| Compound | Symmetry | Case | experiment | Theory | Result |
|---|---|---|---|---|---|
| Y-Ni-Pt-Zn compound Y2Ni7Pt48Zn7 | Fm-3m | - | - | r²SCAN | computed band gap 0.00 eV |
| lutetium copper iodide LuCuI4 | P-3 | - | - | HSE06 | net magnetic moment 0.00 μB/atom |
| CoTeSe | P213 | - | - | r²SCAN | shear modulus 51 GPa; Young's modulus 124 GPa |
| Sn(BF4)F | P21 | - | - | r²SCAN+rVV10 | net magnetic moment 0.00 μB/atom |
| sodium bismuth sulfide NaBiS2 | P41212 | (001) face | - | r²SCAN | surface energy 0.29 J/m2 |
| zinc manganese nitride ZnMnN2 | P3m1 | compare: mixture | - | PBEsol against the same mixture relaxed again | energy in PBEsol above the mixture of its competing phases 19 meV per atom |
| CaFeO4 | I41/amd | - | - | r²SCAN+U | bulk modulus 76 GPa |
| NaHoGe2Te4 | P21/m | - | - | r²SCAN+rVV10 | volume 28.9 Å³/atom |
| niobium oxide Nb2O5 | I-4 | - | Nb2O5 (C2/c): volume 11.91 Å³/atom (diffraction) | HSE06 | volume 13.6 Å³/atom |
| NbNi8 | I4/mmm | (211) surface | - | GGA-PBEsol | work function 4.65 eV |
| ordered Hf0.5Zr0.5O2 | I41/a | - | - | HSE06 | computed band gap 5.98 eV |
| Bi2O3 | Pbcn | - | Bi2O3 (P-421c): volume 16.88 Å³/atom (diffraction) | r²SCAN | volume 17.6 Å³/atom |
| calcium neodymium scandium oxide CaNdScO4 | Pnma | - | - | r²SCAN | volume 13.4 Å³/atom |
| indium aluminum arsenide In8AlAs9 | I-4m2 | - | - | r²SCAN+rVV10 | computed band gap 0.37 eV |
| Sc3Zr2Bi3 | P63/mcm | - | - | r²SCAN+rVV10 | formation energy -0.65 eV/atom |
| Mg3Se2S | Immm | - | - | r²SCAN+rVV10 | net magnetic moment 0.00 μB/atom |